[r²SCANh] SiTe2 [I-42d], +1.6% uniaxial strain along [001]: theoretical smallest direct gap = 2.268 eV
[DFT-PBEsol] ZnO [P3m1], -1.2% biaxial strain in the (0001) plane: energy relative to the unstrained cell = 2.472 meV/atom, mean in-plane stress, positive in tension = -2.793 GPa
[Stillinger-Weber (force field)] Zn2SeTe [#122]: shear modulus (Hill average) = 31.98 GPa, Young's modulus (Hill average) = 83.96 GPa, elastic constant C11 = 106.5 GPa, elastic constant C12 = 56.72 GPa, elastic constant C13 = 59.18 GPa, elastic constant C33 = 109.5 GPa
[MACE-MPA-0 (machine-learned potential)] La2PdPtIn2Ga4 [#21]: transverse speed of sound in a polycrystal = 2.081 km/s, elastic Debye temperature = 250.0 K
[DFT-PBEsol] Ga2AlPTe3 [#8]: bulk modulus = 45 GPa
[hybrid DFT (HSE06)] CrFePt2Pd2Cu2 [#21] (remark: not the ground state): net moment = 1.00 μB/atom
[PET-OMAD-S (machine-learned potential)] GeSi5C6 [#21]: energy of formation = -0.16 eV/atom
[PET-OMat-S (machine-learned potential)] Sc2C [P-3m1], +1% biaxial strain in the (0001) plane: lowest optical phonon at the zone centre (negative if imaginary) = 198.4 cm⁻¹
[PET-OMAD-S (machine-learned potential)] SrMgAg2Ga2 [#164]: shear modulus (Hill average) = 28.78 GPa, Young's modulus (Hill average) = 73.20 GPa, elastic constant C11 = 117.2 GPa, elastic constant C12 = 48.63 GPa, elastic constant C13 = 24.58 GPa, elastic constant C33 = 73.01 GPa
[WC] TiPtSi [F-43m], +3% biaxial strain in the (110) plane: theoretical band gap = 0.61 eV
[DFT (r2SCAN)] Cs3AuSeS [#161] (remark: without LO-TO splitting): top optical phonon = 330 cm-1
[r²SCAN+D3(BJ)-ATM] K2CaTiS4 [#10]: mean electron mass = 0.79 m_e
[PET-MAD-S 1.6 (machine-learned potential)] Hf4Ga2CN [#164]: shear modulus (Hill average) = 110.6 GPa, Young's modulus (Hill average) = 265.5 GPa, elastic constant C11 = 289.9 GPa, elastic constant C12 = 76.79 GPa, elastic constant C13 = 76.66 GPa, elastic constant C33 = 289.2 GPa
[rev-vdW-DF2] AgGaSTe [#24]: volume = 26.2 Å³/atom
[BEEF-vdW] rhombohedral Sb2Te3, shear strain of +1.2% between the [11-20] and [0001] directions (remark: without LO-TO splitting): top optical phonon = 162 cm-1; vs observed: unstrained Sb2Te3 (rhombohedral, R-3m): highest zone-centre phonon = 165 cm⁻¹ (Raman spectroscopy)
[DFT-PBEsol] CaMgSi [P4/nmm]: density of states within about 0.2 eV of the Fermi level = 0.126 states/eV per atom, shear modulus (Hill average) = 36.83 GPa, Young's modulus (Hill average) = 89.03 GPa, elastic constant C11 = 104.0 GPa, elastic constant C12 = 16.62 GPa, elastic constant C13 = 31.21 GPa
[rVV10] TiSnSeTe3 [P3m1]: lowest optical phonon at the zone centre (negative if imaginary) = 14.89 cm⁻¹
[hybrid DFT (HSE06)] Hf2Ta2Al3 [#191]: bulk modulus = 146 GPa
[AM05] ScHf2N3 [#164]: energy of formation = -1.94 eV/atom
[MS0] TiRh2Sn [#69]: volume = 15.3 Å³/atom
[DFT-PBEsol] Ag2Sc2S3Se [C2], -1% biaxial strain in the (001) plane: energy relative to the unstrained cell = 0.628 meV/atom, mean in-plane stress, positive in tension = -0.417 GPa
[rVV10] W2Nb2S4TeSe3 [#6]: volume = 21.3 Å³/atom
[DFT (r2SCAN)] AlGa3P2Sb2 [#5], (100) biaxial strain, ε = -3%: energy relative to the unstrained cell = 16.66 meV/atom, mean in-plane stress, positive in tension = -3.811 GPa
[r²SCAN+rVV10] LiTi2IO6 [#146]: energy of formation = -2.26 eV/atom